Calculated properties

[r²SCAN+U with spin–orbit coupling] Ca2W3O8 (calcium tungsten oxide) in Cm, conduction-band electrons: Seebeck coefficient α for a doping density of 1e+18/cm³ at 600 K = -801 uV/K, Seebeck coefficient α for a doping density of 1e+19/cm³ at 600 K = -603 uV/K, Seebeck coefficient α for a doping density of 1e+20/cm³ at 600 K = -404 uV/K, Seebeck coefficient α for a doping density of 1e+21/cm³ at 600 K = -203 uV/K
[r²SCAN with spin–orbit coupling] lithium metasilicate in Cmc2_1, p-type transport: Seebeck coefficient α for a doping density of 1e+18/cm³ at 300 K = 695 uV/K, Seebeck coefficient α for a doping density of 1e+19/cm³ at 300 K = 497 uV/K, Seebeck coefficient α for a doping density of 1e+20/cm³ at 300 K = 301 uV/K, Seebeck coefficient α for a doping density of 1e+21/cm³ at 300 K = 128 uV/K
[r²SCAN with spin–orbit coupling] wolframite-type magnesium tungstate in P2/c, conduction-band electrons: Seebeck coefficient α for a doping density of 1e+18/cm³ at 600 K = -760 uV/K, Seebeck coefficient α for a doping density of 1e+19/cm³ at 600 K = -562 uV/K, Seebeck coefficient α for a doping density of 1e+20/cm³ at 600 K = -366 uV/K, Seebeck coefficient α for a doping density of 1e+21/cm³ at 600 K = -185 uV/K
[r²SCAN+rVV10] ordered MoTe1.5Se0.5 in P3m1: highest phonon frequency ω_max = 319 1/cm, highest zone-centre LO frequency = 319 1/cm, mean phonon frequency = 169 1/cm, Debye temperature from the mean phonon frequency = 324 K, largest gap in the phonon spectrum = 32 1/cm, zero-point energy (ZPE) = 31.4 meV per atom
[r²SCAN with spin–orbit coupling] CaRh2O4 (calcium rhodium oxide) in Pnma (remark: The undoped crystal's own electrons and holes change the coefficient by 10 μV/K or more up to 10¹⁹ per cm³ at 900 K, and the second set's often at heavier doping and lower temperature too. Those values, of which some even have their sign reversed, hang on the gap, and on giving electrons and holes the same relaxation time. r2SCAN usually makes a gap too narrow. HSE06 gives these bands a gap of 2.76 eV; The holes are so heavy that they may hop rather than move in bands, which the calculation assumes): intrinsic thermopower at 900 K with a scattering rate proportional to the density of states = -678 uV/K
[r²SCAN+U] NiMoF6 (nickel molybdenum fluoride) in R-3: energy above the hull (EAH) = 0.0 meV per atom, density ρ = 4.33 g/cc
[r2SCAN] Ta3Co5B2 (tantalum cobalt boride) in P4/mbm: average on-site harmonic force constant for tantalum = 240 N/m, average on-site harmonic force constant for cobalt = 195 N/m, average on-site harmonic force constant for boron = 168 N/m
[r2SCAN] TlTaS3 (thallium tantalum sulfide) in Pnma: average phonon frequency of the Tl atoms = 39 1/cm, average phonon frequency of the Ta atoms = 116 1/cm, average phonon frequency of the S atoms = 242 1/cm
[r²SCAN+rVV10] K2S2SeTh in C2/m, calculated at 600 K: phonon frequency at which cumulative κ_lat reaches 50% of the total = 40 1/cm, phonon frequency at which cumulative κ_lat reaches 90% of the total = 135 1/cm
[r²SCAN+rVV10 and r²SCAN] barium disulfide in C2/c: strongest infrared line wavenumber = 165 1/cm, integrated molar absorption coefficient of the strongest IR band = 143 km/mol, IR intensity summed over all modes = 469 km/mol, highest polar longitudinal optical phonon frequency = 223 1/cm
[r²SCAN with spin–orbit coupling] Sr3Ga2As4 (strontium gallium arsenide) in C2/c: intrinsic charge-carrier density (ni, 600 K) = 1.2e+15 cm^-3, intrinsic charge-carrier density (ni, 900 K) = 9.7e+16 cm^-3
[r2SCAN] ordered Mg0.75Zn0.25O in P4/mmm: fixed-lattice dE_VBM/dT at 300 K = 0.16 meV/K, ZPR_v at fixed lattice constants = 242 meV, electron–phonon renormalisation of the valence band maximum at 300 K with fixed lattice parameters = 257 meV
[r²SCAN+U+rVV10] Rb3Mn2Br7 in I4/mmm: formation enthalpy = -1.64 eV/atom
[r²SCAN+U] Bi2NiZrO6 (bismuth nickel zirconium oxide) in P2_1/c, calculated at 300 K: phonon frequency at 50% of cumulative κ_lat (grain size 100 nm) = 77 1/cm, phonon frequency at 90% of cumulative κ_lat (grain size 100 nm) = 246 1/cm
[r2SCAN] ordered Ga0.75Al0.25N in Pm: hole Fröhlich coupling constant = 1.4, electron Fröhlich coupling constant = 0.51
[r2SCAN] Ta3S4 (tantalum sulfide) in P6_3/m: average phonon frequency of the Ta atoms = 137 1/cm, average phonon frequency of the S atoms = 305 1/cm
[r²SCAN with spin–orbit coupling] Ba3Bi2O6 (barium bismuth oxide) in P-1, conduction-band electrons: Seebeck coefficient α for a doping density of 1e+18/cm³ at 300 K = -661 uV/K, Seebeck coefficient α for a doping density of 1e+19/cm³ at 300 K = -462 uV/K, Seebeck coefficient α for a doping density of 1e+20/cm³ at 300 K = -263 uV/K, Seebeck coefficient α for a doping density of 1e+21/cm³ at 300 K = -53 uV/K
[r2SCAN] orthorhombic silver aluminate: square root of the a-axis mean-square displacement of O at 298 K = 0.103 Å, √⟨u_b²⟩ of O at 298 K = 0.093 Å, u_rms,∥c(O, 298 K) = 0.099 Å
[HSE06 with spin–orbit coupling] RbBiS2 in R-3m: intrinsic Seebeck coefficient along the a axis at 900 K = -506 uV/K, undoped c-axis Seebeck coefficient at 900 K = -287 uV/K
[r²SCAN+U] CrAsO4 in Pnma, Cr 2p3/2 core level: VBM-referenced binding energy (BE) = 577.27 eV
[r2SCAN] Gd-V-Sn compound GdV6Sn6 in P6/mmm: per-axis rms displacement of Gd atoms from equilibrium at 298 K = 0.078 Å, per-axis rms displacement of V atoms from equilibrium at 298 K = 0.070 Å, per-axis rms displacement of Sn atoms from equilibrium at 298 K = 0.074 Å
[r2SCAN] Heusler Co2MnGa in Fm-3m, Ga 2p core level, reference: gallium, in space group 64: electron binding energy with the Fermi level taken as zero = 1115.54 eV, core-level binding energy shift = -0.86 eV, ΔBE (initial-state contribution) = -0.97 eV, BE shift due to core-hole screening = 0.11 eV
[r²SCAN+rVV10] RbEuI3 (rubidium europium iodide) in Cmcm, calculated at 300 K: cubic-to-harmonic force ratio in percent at classical thermal displacements = 28, percentage contribution of four-phonon processes to the scattering of heat-carrying phonons = 21, percentage of κ_lat carried by phonon coherences = 25
[HSE06 with spin–orbit coupling] Ba3ThSe7 (barium thorium selenide) in Imm2, conduction-band electrons: maximum power factor divided by relaxation time at 300 K = 14 ×10¹⁰ W/(m K² s), maximum power factor divided by relaxation time at 600 K = 29 ×10¹⁰ W/(m K² s), maximum power factor divided by relaxation time at 900 K = 41 ×10¹⁰ W/(m K² s)
[r2SCAN] SrScO(AsO4) in C2/c, at 300 K: phonon frequency at which cumulative κ_lat reaches 50% of the total = 71 1/cm, phonon frequency at which cumulative κ_lat reaches 90% of the total = 510 1/cm
[r²SCAN+rVV10] Cd2TeSe in I-42d (remark: without LO-TO splitting): ω_max(Γ) = 184 1/cm
[r2SCAN] BiSc(BO3)2 in R-3: per-axis rms displacement of Bi atoms from equilibrium at 298 K = 0.079 Å, per-axis rms displacement of Sc atoms from equilibrium at 298 K = 0.072 Å, per-axis rms displacement of B atoms from equilibrium at 298 K = 0.077 Å, per-axis rms displacement of O atoms from equilibrium at 298 K = 0.094 Å
[HSE06 with spin–orbit coupling] cubic inverse perovskite Ca3GeO, p-type transport: max. power factor/τ (Seebeck magnitude ≥ 100 μV/K, T = 300 K) = 4.0 ×10¹⁰ W/(m K² s), max. power factor/τ (Seebeck magnitude ≥ 100 μV/K, T = 600 K) = 18 ×10¹⁰ W/(m K² s)
[r2SCAN] tetragonal zircon BiVO4 in I41/amd (remark: without LO-TO splitting): ω_max(Γ) = 877 1/cm; vs experimental value: highest zone-centre phonon = 858 cm⁻¹ (Raman)
[r2SCAN] Ag2CuO4P in P1 (remark: signs depend on the cell's orientation): nonlinear optical coefficient d22 = 76.2 pm/V, nonlinear optical coefficient d11 = -36.2 pm/V, nonlinear optical coefficient d23 = 33.5 pm/V, nonlinear optical coefficient d16 = 31.1 pm/V, nonlinear optical coefficient d31 = -19.9 pm/V, nonlinear optical coefficient d33 = -19.5 pm/V
[r2SCAN] epsilon-Cu3Sn in Cmcm, calculated at 300 K (remark: metallic, and in good metals electrons carry most of the heat; the lattice part leaves out scattering by electrons, so may be too high): κph = 1.5 W/mK, isotopically pure lattice thermal conductivity = 1.5 W/mK, phonon thermal conductivity κph in grains of size 100 nm = 1.5 W/mK, phonon thermal diffusivity = 0.54 mm²/s, isochoric heat capacity per unit volume = 2.84 MJ/(m³ K), heat-capacity-weighted relative anharmonic linewidth (% of phonon frequency) = 5.2; vs experimental value: Cu3Sn (phase not stated): thermal conductivity = 70.4 W/(m K)
[r²SCAN+rVV10 and r²SCAN] ordered W0.5Mo0.5S2 in Cmm2: most intense Raman peak = 422 1/cm, area percentage of the strongest Raman peak = 35, scattering efficiency of the strongest Raman line = 1300 ×10⁻⁹ per cm per sr, total Raman scattering efficiency S = 3700 ×10⁻⁹ per cm per sr, average electronic dielectric constant = 10.95